First-principles data

## BaZn₃O₄ in I4/mcm
r²SCAN results
volume: 16.8 Å³ per atom

## Ti₃Pt₄Sb₄ in I4̄2m
r²SCAN results
volume: 21.4 Å³ per atom

## Yb₂MnFeO₆ in P2₁/c
r²SCAN results
volume: 10.8 Å³ per atom

## Fe3Si5 in I4/mcm
r²SCAN results
volume: 11.7 Å³ per atom

## TlYNbO₂ in P3
r²SCAN results
volume: 18.0 Å³ per atom

## CaFeScO₄ in P2₁/c
r2SCAN+U results
volume: 11.2 Å³ per atom

## CoThCl6 in C2/c
r2SCAN+U+rVV10 results
volume: 24.9 Å³ per atom

## HfRu₅Cu₂ in I4/mmm
r²SCAN results
volume: 14.0 Å³ per atom

## Ni₂WO₅ in P1̄
r2SCAN+rVV10 results
volume: 10.5 Å³ per atom

## ordered Hf₀.₅Ti₀.₅F₃ in Fm3̄m
r2SCAN+U results
volume: 17.5 Å³ per atom

## CaFe₁₂O₁₉ in P6₃/mmc
r2SCAN+U results
volume: 10.8 Å³ per atom

## HfTaN₃ in Pcca
r²SCAN results
volume: 12.1 Å³ per atom

## Sr₃P₂Se₈ in P1
r²SCAN results
volume: 30.4 Å³ per atom

## zinc cobaltite in Imma, no spin
r2SCAN+U results
volume: 9.4 Å³ per atom

## Y₄FeAs₄O in Pmmn
r2SCAN+rVV10 results
volume: 21.5 Å³ per atom

## platinous oxide in P4₂/mmc
r²SCAN results
volume: 12.9 Å³ per atom
lab value: volume 12.34 Å³/atom (diffraction)

## BaNb₂Ni in Amm2
r²SCAN results
volume: 30.1 Å³ per atom

## Li₂BaGa₂Ge₂ in R3̄m
r²SCAN results
volume: 20.5 Å³ per atom

## Li₂Hf₂NbN₅ in Cmcm, no spin
r²SCAN results
volume: 11.2 Å³ per atom

## ErMn₃B in P4mm
r²SCAN results
volume: 14.5 Å³ per atom

## Ba3La2Sb4 in P-1
r²SCAN results
volume: 38.2 Å³ per atom

## ordered Ta₀.₂₅Nb₀.₇₅N in P6₃/mmc
r²SCAN results
volume: 10.6 Å³ per atom

## Ca2Cu5N3 in P21/m
r²SCAN results
volume: 13.1 Å³ per atom

## Rb₂KNaTc₂O₃(PO₄)₂ in R3
HSE results
volume: 15.7 Å³ per atom